Computed values

HSE06 predicts that CsKAg2O2 (space group Immm) (remark: doubtful: it includes the strain energy of another functional's geometry) has an energy of mixing from CsAgO and KAgO in the I4/mmm structure of 18.82 meV/atom. RPBE predicts that ordered Mo0.75W0.25 (space group Fm-3m) (remark: doubtful: it includes the strain energy of another functional's geometry) has an energy of mixing from Mo and W in the Im-3m structure of 6.286 meV/atom. PBE predicts that the (110) surface of C54 TiSi2 (space group Fddd) (8.2 Å film) has a density of states within about 0.2 eV of the Fermi level of 0.559 states/eV per atom. WC predicts that the (010) surface of CrVP2 (space group Imm2) (6.3 Å film) (remark: doubtful: it includes the strain energy of another functional's geometry) has a surface energy of 2.84 J/m2. PBE gives Sc3AlInN5 (space group P2/m) a hole mass (harmonic mean over directions) of 0.597 m_e. r²SCAN gives Mg_Bi (next to 1 Se and 5 Te) in BiSbSeTe2 (space group P1) (1 in 6) (remark: doubtful: it includes the strain energy of another functional's geometry) a substitution energy of -1.14 eV. HSE06@PBE predicts that MgGeO3 (space group C2/m) has a computed band gap of 4.03 eV. In experiments on MgGeO3 (Pbca), the optical gap is 5.68 eV (polycrystal, 295 K, diffuse reflectance). PBEsol predicts that the (100) surface of CeRu2Si2 (space group I4/mmm) (4.2 Å film) has a density of states within about 0.2 eV of the Fermi level of 0.795 states/eV per atom. LDA predicts that Li2CuO2 (space group Immm) has a density of states within about 0.2 eV of the Fermi level of 0.196 states/eV per atom, a spin polarisation near the Fermi level of -4.96 % and a largest spin moment on one atom of 0.485 μB. In experiments on Li2CuO2 (Immm), the ordered moment is 0.963 μB (orthorhombic Immm, single crystal, for Cu, 2 K, single-crystal neutron diffraction). PBEsol predicts that Hf2Ta3CN4 (space group Cm) has a volume of 11.0 Å³/atom. r²SCAN predicts that the (101) surface of LaRu2P2 (space group I4/mmm) (3.8 Å film) has a density of states within about 0.2 eV of the Fermi level of 0.985 states/eV per atom. HSE06@PBE gives a sheet of 3R-MoS2 (space group R3m) (3 layers) a computed band gap of 1.56 eV. PBEsol predicts that Ga substituting for Zn (next to 3 S and 1 Se) in Zn2SSe (space group R3m) (1 in 14) has a lattice constant a of 3.917 Å, a lattice constant c of 19.08 Å, a mean distance from the doped site to its 4 nearest neighbours of 2.510 Å and a change in volume per atom of 1.694 %. PBE predicts that the (10-11) surface of BaCd2Sb2 (space group P-3m1) (11.2 Å film) has a mean distance to the nearest neighbour of 2.985 Å, a distance between the film's outermost nuclei of 8.240 Å and a shortest distance between two atoms of 2.799 Å. PBE predicts that InAlAsP (space group P3m1) has a volume of 24.9 Å³/atom. LDA gives the (10-11) surface of hexagonal La2O2S (9.3 Å film) an ionization energy of 5.02 eV. PBE predicts that the (110) surface of Ta2V (space group I4/mmm) (4.5 Å film) has a work function of 4.71 eV. r²SCAN gives the (110) surface of zinc-blende AlP (space group F-43m) (7.7 Å film) an ionization energy of 6.06 eV. PET-OMat-S (machine-learned potential) predicts that IrPd2 (space group Cmmm) has a bulk modulus of 204 GPa. PBE gives Cu_Co in CoPd2Ni (space group P4/mmm) (12.5% Cu) a density of states within about 0.4 eV of the Fermi level of 1.363 states/eV per atom, a spin polarisation near the Fermi level of -70.93 %, a net spin moment of the cell of 25.55 μB and a largest spin moment on one atom of 2.101 μB. PBE gives the (110) surface of VNiSi (space group F-43m) (3.8 Å film) (remark: doubtful) a density of states within about 0.2 eV of the Fermi level of 0.321 states/eV per atom and a spin polarisation near the Fermi level of 62.96 %. MACE-MPA-0 (machine-learned potential) predicts that In10Al2AsPSb10 (space group P1) has a bulk modulus of 44 GPa. rSCAN predicts that the (110) surface of zinc-blende MgSe (space group F-43m) (6.3 Å film) has a surface energy of 0.56 J/m2. LDA predicts that brookite (TiO2) has a computed band gap of 2.26 eV. Measurements on TiO2 (Pbca) find a band gap of 3.0 eV (brookite).